At the HISS level, selenium substituting for fluorine (SeF) (site 1 of 3) in ZnInF₅ (C2/c) (1 in 20) shows a computed largest Eg near the Fermi energy of 3.147 eV, a computed gap between the highest occupied and lowest unoccupied levels of 3.147 eV, a total spin moment per cell of 1 Bohr magnetons and a max. atomic spin moment ms of 0.644 Bohr magnetons. At the WC level, a neutral silver interstitial (Agᵢ) in Ag₅PS₄Cl₂ (Cm) (36-atom cell) shows a computed largest Eg near the Fermi energy of 0.888 eV and a computed gap between the highest occupied and lowest unoccupied levels of 0.000 eV. Experiment gives undoped Ag5PS4Cl2 (Amm2) an optical gap of 2.71 eV (at room temperature, by diffuse reflectance). At the HSE06 hybrid DFT level, zinc substituting for copper (ZnCu) in stannite-type Cu₂HgGeS₄ (1 in 8) shows a computed largest Eg near the Fermi energy of 0.932 eV and a computed gap between the highest occupied and lowest unoccupied levels of 0.000 eV. Experiment gives undoped Cu2HgGeS4 (high-temperature orthorhombic, Pmn21) a band gap of 1.6 eV. According to HSE06+D3(BJ), a neutral Sb-on-S antisite in SbSBr (C2/m) (36-atom cell) has a computed largest Eg near the Fermi energy of 0.739 eV, a computed gap between the highest occupied and lowest unoccupied levels of 0.595 eV, a total spin moment per cell of 1 Bohr magnetons and a max. atomic spin moment ms of 0.267 Bohr magnetons. Experiment gives undoped SbSBr (Pnma) a band gap of 2.2 eV (single crystal, photoconductivity spectrum). According to DSH, the neutral oxygen vacancy (VO) (3-fold site) in LuAP (LuAlO₃) (Imma) (40-atom cell) (remark: doubtful) has a computed largest Eg near the Fermi energy of 3.863 eV. At the HSE06 hybrid DFT level, Al4P2AsSb (I-4) shows a computed largest Eg near the Fermi energy of 1.838 eV and a computed gap between the highest occupied and lowest unoccupied levels of 1.838 eV. At the HSE06 hybrid DFT level, ruthenium substituting for rhodium (RuRh) (site 1 of 2) in RhSi₃As₂ (P1) (1 in 6) shows a computed largest Eg near the Fermi energy of 0.821 eV and a computed gap between the highest occupied and lowest unoccupied levels of 0.000 eV. According to M06-SX, the neutral sulfur vacancy (VS) (site 3 of 3) in Mo₄S₃Se₃Te₂ (Cm) (24-atom cell) has a computed largest Eg near the Fermi energy of 0.483 eV and a computed gap between the highest occupied and lowest unoccupied levels of 0.483 eV. According to vdW-DF-cx, La₂ScAlO₆ (P2₁/c) has a computed largest Eg near the Fermi energy of 4.295 eV and a computed gap between the highest occupied and lowest unoccupied levels of 4.295 eV. At the r2SCAN0 level, copper zinc silicon selenide (Cu₂ZnSiSe₄) (Pmn2₁) shows a computed largest Eg near the Fermi energy of 2.704 eV and a computed gap between the highest occupied and lowest unoccupied levels of 2.704 eV. As measured, it has a band gap of 2.2 eV (wurtz-stannite, indirect, E parallel to c, extrapolated to 0 K). According to HSE06 hybrid DFT, copper substituting for zinc (CuZn) in MgZn₃S₄ (P4̄3m) (1 in 12) has a computed largest Eg near the Fermi energy of 3.130 eV and a computed gap between the highest occupied and lowest unoccupied levels of 0.000 eV. In the lab, Zn0.75Mg0.25S (alloy, P63mc) shows a band gap of 3.95 eV (film, 300 K, optical transmission). According to HSE06 hybrid DFT, the neutral antimony vacancy (VSb) (site 1 of 2) in Al₃As₂Sb (Pm) (48-atom cell) has a computed largest Eg near the Fermi energy of 0.571 eV, a computed gap between the highest occupied and lowest unoccupied levels of 0.530 eV, a total spin moment per cell of 1 Bohr magnetons and a max. atomic spin moment ms of 0.185 Bohr magnetons. According to r2SCAN meta-GGA, a neutral Se-on-S antisite (site 2 of 4) in Zn2SSe (Cm) (32-atom cell) has a computed largest Eg near the Fermi energy of 2.204 eV and a computed gap between the highest occupied and lowest unoccupied levels of 2.204 eV. At the DFT-LDA level, Li substituting for Zn (site 2 of 2) in CdZn3Se4 (Pmm2) (1 in 12) shows a computed largest Eg near the Fermi energy of 0.954 eV and a computed gap between the highest occupied and lowest unoccupied levels of 0.000 eV. Experiment gives CdZn3Se4 (alloy, F-43m) a band gap of 2.46 eV (film, 15 K, photoluminescence). According to r2SCAN+D3(BJ)-ATM+SOC, Ag₄Cu₄Ti₂SeS₇ (C2) (close pair) has a computed largest Eg near the Fermi energy of 1.692 eV and a computed gap between the highest occupied and lowest unoccupied levels of 1.692 eV. According to GW (G₀W₀@r2SCAN), the neutral selenium vacancy (VSe) (next to 3 Pb and 3 Sn) in MgPbSnSe₃ (P3m1) (54-atom cell) has a computed largest Eg near the Fermi energy of 0.732 eV and a computed gap between the highest occupied and lowest unoccupied levels of 0.732 eV.